| compound | space group | experiment | functional | remark | result |
|---|---|---|---|---|---|
| SrPdF6 | Fm-3m, cubic | - | DFT (r2SCAN) | doubtful | hole conductivity effective mass (directional harmonic mean) 5.843 m₀ |
| Cs2RbI3 | P-3m1 | - | sX-LDA | - | calculated minimum direct band gap 4.181 eV |
| GdOF | P4/nmm, tetragonal | - | SevenNet-0 (machine-learned potential) | without LO-TO splitting | highest-frequency Γ mode without LO–TO splitting 514 1/cm |
| TaC | Cmcm, orthorhombic | TaC (Fm-3m): volume 11.04 Å³/atom (diffraction) | DFT (r2SCAN) | - | average volume per atom 12.3 Å³/atom |
| CuAgCd2Ga2Se6 | P1, triclinic | - | hybrid DFT (HSE06) | - | formation energy -0.63 eV per atom |
| Ga3BN4 | P-43m, cubic | - | DFT-PBEsol | - | average volume per atom 9.8 Å³/atom |
| Ti2MoAl2 | C2/m, monoclinic | - | hybrid DFT (HSE06) | - | compression modulus 141 GPa |
| As2O3 | Pnma, orthorhombic | As2O3 (phase not stated): band gap 4.0 eV (approximate value) | MN15 | - | calculated E_gap 5.19 eV |